Computed values

Experiment gives unstrained MgTe (P63mc) a volume of 32.42 Å³/atom (diffraction). Within hybrid DFT (HSE06), MgTe (F-43m) (-3% strain applied along the [111] axis) is found to have an atomic volume of 33.2 Å^3/atom. Within PET-OMAD-S (machine-learned potential), Rh$_2$Pt$_5$ (C2/m) is found to have an atomic volume of 14.6 Å^3/atom. Ta$_3$Pb (I-42m) ((110) biaxial strain, ε = -3%) was studied in SevenNet-l3i5 (machine-learned potential), where its atomic volume equals 19.7 Å^3/atom. PbCdSTe (R3m) ((0001) biaxial strain, ε = +1.5%) was studied in MACE-MPA-0 (machine-learned potential), where its atomic volume equals 28.3 Å^3/atom. In the lab, unstrained GeF4 (I-43m) shows a volume of 16.50 Å³/atom (diffraction). GeF$_4$ (C2/c) ((010) biaxial strain, ε = +1%) was studied in vdW-DF-cx, where its atomic volume equals 14.1 Å^3/atom. ZrPt6Ag (P4/mmm) (-2.4% biaxial strain in the (001) plane) was studied in DFT (r2SCAN), where its atomic volume equals 15.7 Å^3/atom. ZrTl$_6$ (Fm-3m) was studied in OFR2, where its atomic volume equals 27.3 Å^3/atom. Na3Al3Ga2N6 (P-6) was studied in DFT (r2SCAN), where its atomic volume equals 12.1 Å^3/atom. Ag$_5$HCl$_4$ (I4/mmm) was studied in DFT (r2SCAN), where its atomic volume equals 19.5 Å^3/atom. Within HISS, V$_2$RhNi (P4/mmm) is found to have an atomic volume of 12.3 Å^3/atom. Within revTPSS, MgScAl$_6$ (P4/mmm) ((001) biaxial strain, ε = +0.5%) is found to have an atomic volume of 17.3 Å^3/atom. Ag$_2$Sn$_2$Te$_3$ (P2$_1$/c) was studied in DFT (PBEsol), where its atomic volume equals 26.8 Å^3/atom.